Computed values

1. ZnAl$_{2}$SiN$_{4}$ [#121], at the lattice parameters of ZnAl$_{2}$GeN$_{4}$: optPBE-vdW computed VBM–CBM gap 3.11 eV
2. MgO [#156], at the lattice parameters of ZnO: DFT (r2SCAN) computed VBM–CBM gap 4.31 eV [experimental value: unstrained MgO (phase not stated): band gap = 7.8 eV (bulk value, approximate)]
3. Cu2CdSiSe4 [Ama2]: hybrid DFT (HSE06) computed VBM–CBM gap 0.00 eV
4. Sr2YO3 [P-3m1], P3m1 order with 33% unlike pairs: HISS+SOC computed VBM–CBM gap 0.00 eV
5. MnPd$_{3}$PtNi$_{3}$ [#115], at the lattice parameters of MnFe$_{3}$PtNi$_{3}$: DFT-PBEsol (remark: doubtful) computed VBM–CBM gap 0.00 eV
6. Sn$_{3}$HfS$_{3}$Se$_{5}$ [#156], (0001) in-plane biaxial strain of +2%, no out-of-plane cell relaxation: r2SCAN+rVV10 computed VBM–CBM gap 1.05 eV
7. CaMgGe$_{2}$P$_{4}$ [#82], at the lattice parameters of CaMgSi$_{2}$P$_{4}$: DD-RSH-CAM computed VBM–CBM gap 1.41 eV
8. CdZn$_{3}$O$_{4}$ [#166]: M06-SX computed VBM–CBM gap 2.20 eV [experimental value: CdZn3O4 (alloy, P63mc): band gap = 2.46 eV (film, near-band-edge luminescence)]